First-principles data

## Zn$_{3}$Sb$_{2}$P$_{4}$ (P2$_{1}$)
r2SCAN+rVV10 results
density: 4.53 g/cm³
energy above competing phases: 35 meV/atom
cohesive energy: 2.95 eV/atom

## CuO (P4/mbm)
a learned potential, on a structure that the potential relaxed and DFT didn't results
volume by a learned potential, on a structure that it relaxed and DFT didn't: 10.06 Å³ per atom
formation energy by a learned potential, on a structure that it relaxed and DFT didn't: -0.706 eV per atom
energy above rivals by a learned potential, on a structure that it relaxed and DFT didn't: 57 meV per atom
lab value: CuO (C2/c): volume 10.11 Å³/atom (diffraction), formation enthalpy -157 kJ/mol, or -0.814 eV/atom (298 K)

## Ti$_{2}$Si$_{5}$ (P4/mbm)
DFT (r2SCAN) results
volume: 14.6 Å³/atom

## CoY (Pnma)
DFT (r2SCAN) results
bulk modulus: 67 GPa